Ti2Ta3V3 (Immm) / LDA / DOS within ~0.2 eV of EF 1.590 states/eV per atom
Ca3V2O7 (I4/mmm), lattice parameters set to Sr3V2O7 values / SOGGA11 / DOS within ~0.4 eV of EF 0.365 states/eV per atom / spin polarization near the Fermi level 4.13 % / largest local spin magnetic moment μ_spin 0.085 μB
SrPdNiBiSb (P4/nmm) / SG4 / reflectance R at λ = 589 nm 39.03 % / 589 nm refractive index 1.820 / extinction coefficient at 589 nm 1.997 / 193 nm refractive index 1.378 / extinction coefficient at 193 nm 1.962
δ-vanadium oxyphosphate / r²SCAN / min. optical phonon freq. at Γ (imag. as negative) -34.80 cm-1 / average high-frequency dielectric constant 3.810 / orientationally averaged refractive index in the long-wavelength limit 1.952 / extraordinary minus ordinary refractive index 0.164
indium(III) antimonide (Cmcm), under 4 GPa / r²SCAN / reflectance R at λ = 589 nm 71.75 % / 589 nm refractive index 3.903 / extinction coefficient at 589 nm 5.589 / 193 nm refractive index 0.715 / extinction coefficient at 193 nm 2.254 [experiment: InSb (F-43m) at ambient pressure: refractive index = 3.9]
Zn5NiSe8 (F-43m) / PBEsol+DMFT / largest persistent d-electron local moment in the paramagnet 0.217 μB / max. instantaneous d moment 1.129 μB / effective mass enhancement 1.101
Ga4Si3GeO14 (R-3m) / evGW@r2SCAN / optical absorption threshold at 10 per micron 5.984 eV / reflectance R at λ = 589 nm 9.073 % / 589 nm refractive index 1.862 / extinction coefficient at 589 nm 0.000 / 193 nm refractive index 2.155 / extinction coefficient at 193 nm 0.180
Hf3RhNi2Al3 (P-62m) / MACE-MPA-0 (machine-learned potential) / min. optical phonon freq. at Γ (imag. as negative) 87.15 cm-1
Sr2Zr3O8 (C2/m) / PBEsol / min. optical phonon freq. at Γ (imag. as negative) 104.6 cm-1 / average high-frequency dielectric constant 3.959 / orientationally averaged refractive index in the long-wavelength limit 1.990
Bi2RuTiO6 (R-3m), under 4.5 GPa / HSEsol / calculated bandgap 0.6 eV
RuAl2 (I4/mmm), -2% uniaxial strain along [110] / PBEsol / volume per atom 14 Å^3/atom
T′-lanthanum cuprate (I4/mmm) / r²SCAN / volume per atom 14 Å^3/atom [experiment: La2CuO4 (Cmce): volume = 13.58 Å³/atom (diffraction)]
aluminium vanadate (Cmcm) / r²SCAN (remark: doubtful) / electron effective mass m* 2.40 m_e
niobium(V) oxide (C2/m), +1.12% [100]/[010] shear strain / rSCAN / calculated Eg^dir 3.252 eV [experiment: unstrained Nb2O5 (orthorhombic, Pbam): band gap = 3.5 eV]
Sn3Zn2SeTe4 (R3m), lattice parameters set to Pb3Zn2SeTe4 values / PBEsol / mean distance to the closest neighbouring atom 2.905 angstrom / average nearest-neighbor distance at the 6-coordinate Sn site 3.107 angstrom
1T-platinum(IV) sulfide (P-3m1) / optB86b-vdW / calculated Eg^dir 0.893 eV
CsY2H7 (Cmmm) / HSE06 / formation energy -0.5 eV/atom
YCr2Si2 (I4/mmm), -2% equibiaxial strain in (001) / TM / magnetic moment 0.0 μB/atom
Y5Cu4Ga (P4/mmm), [001] axis strained uniaxially by -1.2% / r²SCAN / volume per atom 21 Å^3/atom
Pb5HgS6 (C2/m), (001) plane strained biaxially by +1.6%, remaining dimensions unchanged / PBEsol / calculated Eg^dir 0.749 eV
TiAl5TaCr2 (Cm) / r²SCAN / average nearest-neighbor distance at the 8-coordinate Cr site 2.613 angstrom
Au2Ge (Fm-3m), lattice parameters set to Au2Si values / OFR2 / DOS within ~0.2 eV of EF 0.362 states/eV per atom / average vF 11.29 10⁵ m/s
HfPd6Sn (P4/mmm) / LDA (remark: doubtful: it includes the strain energy of another functional's geometry) / formation energy -0.7 eV/atom
AgCu2AlTe4 (I-42m) / PBEsol / formation energy -0.1 eV/atom